Simulation summary

r2SCAN+rVV10 gives rhombohedral RbGeBr₃ (R3m, No. 160) an enthalpy of formation of -1.17 eV/atom.
r2SCAN+rVV10 gives orthorhombic LaHfIr₂ (Cmcm, No. 63) (spin-paired calculation) an enthalpy of formation of -0.84 eV/atom.
DFT (PBEsol) gives orthorhombic TlVO₃ (Pbcm, No. 57) an enthalpy of formation of -1.94 eV/atom.
r2SCAN+rVV10 predicts that triclinic Cs₃S₅ (P1, No. 1) has an enthalpy of formation of -0.93 eV/atom.
DFT (r2SCAN) gives K2NiF6 (Fm-3m) (no spin) an enthalpy of formation of -2.50 eV/atom. When K2NiF6 (Fm-3m) is measured, the formation enthalpy is -1963 kJ/mol (at 298 K, by solution calorimetry).
r2SCAN+rVV10 gives HfPdGe (Pnma) an enthalpy of formation of -0.89 eV/atom.
DFT (r2SCAN) predicts that tetragonal NaBa₃Nd₈Pd₄O₂₀ (I4, No. 79) has an enthalpy of formation of -2.75 eV/atom.
r2SCAN+rVV10 predicts that trigonal Hf₉Pb₄C₆ (P3̄m1, No. 164) has an enthalpy of formation of -0.84 eV/atom.
r2SCAN+rVV10 gives tetragonal NaNiP (P4/nmm, No. 129) an enthalpy of formation of -0.51 eV/atom.
r2SCAN+rVV10 predicts that tetragonal KNi₂Ge₂ (I4/mmm, No. 139) has an enthalpy of formation of -0.16 eV/atom.
r2SCAN+rVV10 gives monoclinic Li₂SnS₃ (Cc, No. 9) an enthalpy of formation of -1.04 eV/atom.
r2SCAN+rVV10 gives NaTaF6 (R-3) an enthalpy of formation of -3.48 eV/atom.
DFT (r2SCAN) gives Zr2Ga (I4/mcm) an enthalpy of formation of -0.53 eV/atom. As measured, Zr2Ga (I4/mcm) has a formation enthalpy of -160 kJ/mol, or -0.553 eV per atom (give or take 0.022, by direct synthesis calorimetry).
DFT (r2SCAN) predicts that tetragonal Pd₈Zn₂P (P4/mmm, No. 123) has an enthalpy of formation of -0.43 eV/atom.
r2SCAN+rVV10 gives tetragonal ThTe₂ (P4/nmm, No. 129) (spin-paired calculation) an enthalpy of formation of -1.31 eV/atom.
r2SCAN+rVV10 predicts that MgZn2(CO3)3 (C2/c) has an enthalpy of formation of -1.84 eV/atom.
DFT (r2SCAN) gives orthorhombic Sr₃O(CO₄) (Pnma, No. 62) an enthalpy of formation of -2.63 eV/atom.
DFT (r2SCAN) predicts that monoclinic Zr₃Ga₉H (Cm, No. 8) has an enthalpy of formation of -0.35 eV/atom.
r2SCAN+rVV10 predicts that rhombohedral Hg₂GaTaO₆ (R3̄, No. 148) has an enthalpy of formation of -1.78 eV/atom.
r2SCAN+rVV10 gives RuAsTe (P21/c) an enthalpy of formation of -0.49 eV/atom.
r2SCAN+rVV10 gives seligmannite PbCuAsS₃ an enthalpy of formation of -0.40 eV/atom.
r2SCAN+rVV10 gives monoclinic PbCuI₃ (C2/m, No. 12) an enthalpy of formation of -0.47 eV/atom.
DFT (r2SCAN) predicts that ScAl3C3 (P63/mmc) has an enthalpy of formation of -0.49 eV/atom.
DFT (r2SCAN) gives tetragonal LaAlN₂ (I4̄2d, No. 122) an enthalpy of formation of -1.43 eV/atom.
DFT (r2SCAN) gives Ba2CuO4 (I4/mmm) an enthalpy of formation of -1.93 eV/atom.
DFT (r2SCAN) predicts that tetragonal YSbO₄ (I4₁/a, No. 88) has an enthalpy of formation of -2.57 eV/atom.
DFT (r2SCAN) gives monoclinic NdThP₃Se (P2₁/m, No. 11) an enthalpy of formation of -1.47 eV/atom.
DFT (r2SCAN) predicts that hexagonal NaLuO₂ (P6₃/mmc, No. 194) has an enthalpy of formation of -3.04 eV/atom.
DFT (r2SCAN) gives L12 Pd₃Sn an enthalpy of formation of -0.50 eV/atom.
DFT (r2SCAN) gives orthorhombic Nd₄PO₄I (Cmcm, No. 63) an enthalpy of formation of -2.96 eV/atom.
DFT (r2SCAN) predicts that rhombohedral Re₄As₆Se₃ (R3m, No. 160) has an enthalpy of formation of -0.25 eV/atom.
vdW-DF-cx gives monoclinic ScSe₃ (P2₁/m, No. 11) an enthalpy of formation of -0.99 eV/atom.